Computed values

DFT (PBEsol) predicts that Ga<sub>5</sub>AlN<sub>6</sub> (R3, no. 146) (remark: without LO-TO splitting) has a top optical phonon of 686 cm⁻¹. DFT (PBEsol) predicts that CoNi2In3 (P4/mmm) has a density of states within about 0.2 eV of the Fermi level of 0.547 states/eV per atom, a spin polarisation near the Fermi level of 0.58 %, a shear modulus (Hill average) of 50.65 GPa, a Young's modulus (Hill average) of 135.8 GPa, an elastic constant C11 of 179.3 GPa and an elastic constant C12 of 119.5 GPa. DFT (PBEsol) gives Ti3TaCN3 (P4/mmm) a volume of 9.8 Å³ per atom. r2SCAN+SOC predicts that HfCo2Cu (P4/mmm) has a net moment of 0.22 μB per atom. WC predicts that V<sub>6</sub>C<sub>3</sub>N<sub>2</sub> (C2/m, no. 12) (in the unit cell of Ti<sub>6</sub>C<sub>3</sub>N<sub>2</sub>) has a density of states within about 0.4 eV of the Fermi level of 0.702 states/eV per atom. hybrid DFT (HSE06) predicts that Zn<sub>3</sub>HgSTe<sub>3</sub> (R3m, no. 160) has a calculated band gap of 0.58 eV. As measured, AlAgSe2 (I-42d) has a band gap of 2.55 eV. HISS predicts that AlAgSe<sub>2</sub> (R-3m, no. 166) has a calculated band gap of 2.23 eV. DFT (r2SCAN) predicts that Pt<sub>2</sub>IBr<sub>3</sub> (P1, no. 1) has a calculated band gap of 1.44 eV. SevenNet-0 (machine-learned potential) predicts that ZrNiF<sub>6</sub> (R-3, no. 148) has a volume of 16.7 Å³ per atom. hybrid DFT (HSE06) predicts that SnCoLa<sub>3</sub> (Pm-3m, no. 221) (ε<sub>biax</sub> = +0.8% in the (111) plane) (remark: without LO-TO splitting) has a top optical phonon of 123 cm⁻¹. DFT-LDA predicts that HfCaO<sub>3</sub> (Cmcm, no. 63) has a volume of 11.9 Å³ per atom. PET-OMat-S (machine-learned potential) predicts that GaAl<sub>3</sub>N<sub>2</sub>As<sub>2</sub> (Cmm2, no. 35) (remark: without LO-TO splitting) has a top optical phonon of 514 cm⁻¹. hybrid DFT (HSE06) gives TiZrCSe (R3m, no. 160) (remark: doubtful: it includes the strain energy of another functional's geometry) an energy of formation of -1.28 eV per atom. DFT (PBEsol) predicts that AuBa<sub>2</sub> (R-3m, no. 166) (in the unit cell of Ba<sub>2</sub>Pt) has a resistivity times mean free path, ρλ (in the basal plane) of 23.11 10⁻¹⁶ Ω m² and a resistivity times mean free path, ρλ (along c) of 17.99 10⁻¹⁶ Ω m². r2SCAN+D3(BJ)-ATM gives FrInO2 (I-42d) a mean electronic relative permittivity of 3.723, a long-wavelength refractive index (mean over directions) of 1.930 and a birefringence (extraordinary less ordinary index) of -0.039. DFT (r2SCAN) predicts that MgB<sub>2</sub>SeS<sub>3</sub> (Cm, no. 8) (remark: without LO-TO splitting) has a top optical phonon of 776 cm⁻¹. LDA (VWN) gives AlWNb (Imma, no. 74) a density of states within about 0.2 eV of the Fermi level of 0.657 states/eV per atom. DFT (r2SCAN) predicts that GaIn<sub>2</sub>PSb<sub>2</sub> (P3m1, no. 156) (in the unit cell of In<sub>2</sub>GaAsSb<sub>2</sub>) has a mean distance to the nearest neighbour of 2.668 Å and a mean distance from the P site to its 4 nearest neighbours of 2.650 Å. DFT (r2SCAN) gives AuIr<sub>2</sub>ScB<sub>2</sub> (Cmmm, no. 65) a density of 13.17 g/cm³, a mean distance to the nearest neighbour of 2.326 Å, a lattice constant a of 5.395 Å and a lattice constant c of 3.292 Å. hybrid DFT (HSE06) gives TaNbCo6Al4 (I4/mmm) (-2.25% biaxial strain in the (001) plane) a density of states within about 0.4 eV of the Fermi level of 0.307 states/eV per atom, an energy relative to the unstrained cell of 16.99 meV/atom and a mean in-plane stress, positive in tension of -10.43 GPa. WC gives Ru<sub>3</sub>MnV<sub>2</sub> (P4/mmm, no. 123) (remark: not the ground state) a net moment of 0.71 μB per atom. As measured, unstrained PbTiO3 (P4mm) has a volume of 12.62 Å³/atom (298 K, diffraction). DFT (r2SCAN) gives PbTiO3 (P21/m) (+1.5% biaxial strain in the (100) plane) a volume of 15.5 Å³ per atom. SOGGA predicts that Al<sub>4</sub>PAs<sub>2</sub>Sb (R3m, no. 160) (remark: without LO-TO splitting) has a top optical phonon of 425 cm⁻¹. DFT (r2SCAN) gives BaBTe<sub>3</sub> (P1, no. 1) a bulk modulus of 18 GPa.